compound  symmetry  method  result  expt.
K₃SeO₄H  P4̄3m  PBEsol  C44 17.03 GPa; Poisson's ratio (Voigt–Reuss–Hill average) 0.271; longitudinal sound velocity v_l (polycrystalline) 4.247 km s⁻¹; isotropic aggregate V_S 2.382 km s⁻¹; Θ_D (elastic) 295.0 K  -
TaZrCrMo₃  R3m  PET-OMat-S (machine-learned potential)  C44 51.14 GPa; Poisson's ratio (Voigt–Reuss–Hill average) 0.373; longitudinal sound velocity v_l (polycrystalline) 5.307 km s⁻¹; isotropic aggregate V_S 2.389 km s⁻¹; Θ_D (elastic) 312.3 K  -
VO  R3̄m  r2SCAN+SOC  volume 8.7 Å^3/atom  VO (Fm-3m): volume 8.74 Å³/atom (diffraction)
BaCd₂O₃  Immm  LDA  average electron effective mass 0.21 m₀  -